Q: What does PBE+D3(BJ) give for W3TiSe4Te4 (Pmm2)?
A: The mass density is 8.849 g cm⁻³, the average nearest-neighbor distance ⟨d_NN⟩ is 2.597 Å, the lattice constant a is 3.419 Å, the length of lattice vector b is 13.12 Å, the c lattice constant is 5.963 Å and the average Ti-site bond length (6 nearest neighbors) is 2.622 Å.

Task: estimate the PBEsol result for Hf2Zn (I4/mmm).
Answer: mass density 12.30 g cm⁻³, average nearest-neighbor distance ⟨d_NN⟩ 2.871 Å, lattice constant a 3.193 Å, c lattice constant 11.19 Å and average Zn-site bond length (12 nearest neighbors) 2.978 Å
In experiments on it, a = 3.25, c = 11.21 Å (MoSi2 type).

Q: What does LDA give for Lu2GaScO6 (P-6m2)?
A: The mass density is 7.672 g cm⁻³, the average nearest-neighbor distance ⟨d_NN⟩ is 2.012 Å, the lattice constant a is 3.447 Å, the c lattice constant is 11.79 Å and the average Sc-site bond length (5 nearest neighbors) is 2.014 Å.

Q: What does PBE+D3(BJ) give for CuInO2 (P4mm)?
A: The mass density is 7.191 g cm⁻³, the average nearest-neighbor distance ⟨d_NN⟩ is 2.074 Å, the lattice constant a is 3.958 Å, the c lattice constant is 3.100 Å and the average Cu-site bond length (4 nearest neighbors) is 1.986 Å.

Task: estimate the PBE result for TiPtSi (F222).
Answer: mass density 9.799 g cm⁻³, average nearest-neighbor distance ⟨d_NN⟩ 2.614 Å, lattice constant a 4.885 Å, length of lattice vector b 8.521 Å, c lattice constant 8.827 Å and average Pt-site bond length (10 nearest neighbors) 2.753 Å

Task: estimate the r2SCAN result for ordered Ti0.75Zr0.25O2 (Cmmm).
Answer: mass density 5.185 g cm⁻³, average nearest-neighbor distance ⟨d_NN⟩ 2.083 Å, lattice constant a 6.866 Å, length of lattice vector b 9.762 Å, c lattice constant 3.467 Å and average Ti-site bond length (8 nearest neighbors) 2.096 Å

Q: What does PBEsol give for YAl3O6 (R3)?
A: The mass density is 4.564 g cm⁻³, the average nearest-neighbor distance ⟨d_NN⟩ is 1.911 Å, the lattice constant a is 5.035 Å, the c lattice constant is 13.22 Å and the average Y-site bond length (6 nearest neighbors) is 2.288 Å.

Task: estimate the PBEsol result for α-germanium(II) sulfide (at 2 GPa).
Answer: mass density 4.653 g cm⁻³, average nearest-neighbor distance ⟨d_NN⟩ 2.436 Å and shortest interatomic distance involving Ge 2.436 Å
When GeS (orthorhombic, Pnma) at ambient pressure is measured, the density is 4.24 g/cm³ (single crystal, calculated from X-ray cell).

Q: What does PBEsol give for B2 NiGa?
A: The mass density is 8.990 g cm⁻³, the average nearest-neighbor distance ⟨d_NN⟩ is 2.488 Å, the lattice constant a is 2.873 Å and the average Ga-site bond length (8 nearest neighbors) is 2.488 Å.
Experimentally, NiGa (Pm-3m) has a = 2.88 Å (CsCl type).

Q: What does PBE give for Pt2GeSi (Pm)?
A: The mass density is 13.01 g cm⁻³, the average nearest-neighbor distance ⟨d_NN⟩ is 2.489 Å, the lattice constant a is 6.162 Å, the length of lattice vector b is 3.516 Å, the c lattice constant is 8.675 Å and the interaxial angle β in the conventional cell is 90.96 degrees.

Task: estimate the PBEsol result for LaFeO3 (Pm-3m) (at 3 GPa).
Answer: mass density 7.417 g cm⁻³, average nearest-neighbor distance ⟨d_NN⟩ 2.051 Å and shortest interatomic distance involving Fe 1.894 Å
Experiment gives LaFeO3 (perovskite, Pnma) at ambient pressure a density of 6.631 g/cm³ (from unit-cell volume).

Q: What does PBE give for ZnSc2PbO6 (P-6m2)?
A: The mass density is 5.875 g cm⁻³, the average nearest-neighbor distance ⟨d_NN⟩ is 2.068 Å, the lattice constant a is 3.619 Å, the c lattice constant is 11.43 Å and the average Sc-site bond length (7 nearest neighbors) is 2.294 Å.

Task: estimate the PBEsol result for HfVO4 (I-4m2) (started as Imm2).
Answer: mass density 6.658 g cm⁻³, average nearest-neighbor distance ⟨d_NN⟩ 1.947 Å, lattice constant a 3.840 Å, c lattice constant 9.925 Å and shortest interatomic distance involving V 1.930 Å

Task: estimate the PBE result for LaAgSn2O6 (P4/mmm) (at 8 GPa).
Answer: mass density 7.405 g cm⁻³

Task: estimate the PBE result for TiWN2 (P3m1).
Answer: mass density 9.019 g cm⁻³, average nearest-neighbor distance ⟨d_NN⟩ 1.950 Å, lattice constant a 3.060 Å, c lattice constant 5.897 Å and average W-site bond length (4 nearest neighbors) 2.088 Å

Q: What does PBEsol give for tetragonal lead titanium oxide?
A: The mass density is 7.920 g cm⁻³, the average nearest-neighbor distance ⟨d_NN⟩ is 1.991 Å, the lattice constant a is 3.861 Å and the shortest interatomic distance involving Pb is 2.493 Å.
In experiments on PbTiO3 (P4mm), the density is 7.94 g/cm³ (tetragonal, calculated from crystal structure) and a = 3.905, c = 4.156 Å (298 K, diffraction).